{"formula": "LaIr2SnGe", "sg": "Cmme", "case": "Pt substituting for Ir (5-fold site), 1 in 12", "xc": "r2SCAN+rVV10", "density of states within about 0.4 eV of the Fermi level [states/eV per atom]": 0.505}
{"formula": "rhombohedral Cr3Mo3Ge2", "sg": "R32, rhombohedral", "xc": "SevenNet-l3i5 (machine-learned potential)", "volume [Å³/atom]": 13.7}
{"formula": "(110) tetragonal Sc5RuPd4 surface", "sg": "P4/mmm, tetragonal", "case": "9.1 Å film", "xc": "HSE03", "work function [eV]": 3.73}
{"formula": "L12 VNi3", "sg": "Pm-3m, cubic", "xc": "DFT-LDA", "density of states within about 0.4 eV of the Fermi level [states/eV per atom]": 1.258, "spin polarisation near the Fermi level [%]": 45.55, "largest spin moment on one atom [μB]": 0.822}
{"formula": "CaZn2Sb2", "sg": "Amm2", "case": "(110) surface, 12.2 Å film", "xc": "HSE", "remark": "doubtful: the cells may differ in a second way, such as a distortion that only some of them made, so their differences needn't come from the stated change", "computed band gap [eV]": 0.94, "expt.": "bulk CaZn2Sb2 (P-3m1): band gap 0.26 eV (polycrystal, thermal gap from the Seebeck maximum)"}
{"formula": "tetragonal GaFeN2", "sg": "P-4m2, tetragonal", "xc": "MACE-MPA-0 (machine-learned potential)", "volume [Å³/atom]": 11.5}
{"formula": "hexagonal Zr5Sn3S", "sg": "P63/mcm, hexagonal", "case": "neutral point defect V_Sn, 36-atom cell", "xc": "r²SCAN", "mean outward shift of the defect site's first shell of neighbours [Å]": -0.028, "largest shift of a host atom [Å]": 0.086}
{"formula": "In5GaP2Sb4", "sg": "Pmm2", "case": "Cd substituting for In (site 4 of 5), 1 in 10", "xc": "SevenNet-l3i5 (machine-learned potential)", "substitution energy [eV]": -0.02}
{"formula": "cubic Pt7Cu", "sg": "Fm-3m, cubic", "case": "point defect Sn_Cu, 1 in 4", "xc": "r²SCAN", "lattice constant a [Å]": 7.843, "mean distance from the doped site to its 12 nearest neighbours [Å]": 2.814, "change in volume per atom [%]": 1.454}
{"formula": "(100) monoclinic Co3AlSi5 surface", "sg": "C2/c, monoclinic", "case": "11.4 Å film", "xc": "HSE", "work function [eV]": 4.96}
{"formula": "MnNb2S6", "sg": "C2/m", "xc": "r2SCAN+rVV10", "remark": "not the ground state", "mean spacing of the layers [Å]": 5.940}
{"formula": "monoclinic Al2InGa3As2Sb4", "sg": "C2, monoclinic", "xc": "GGA-PBEsol", "density of states within about 0.4 eV of the Fermi level [states/eV per atom]": 0.383}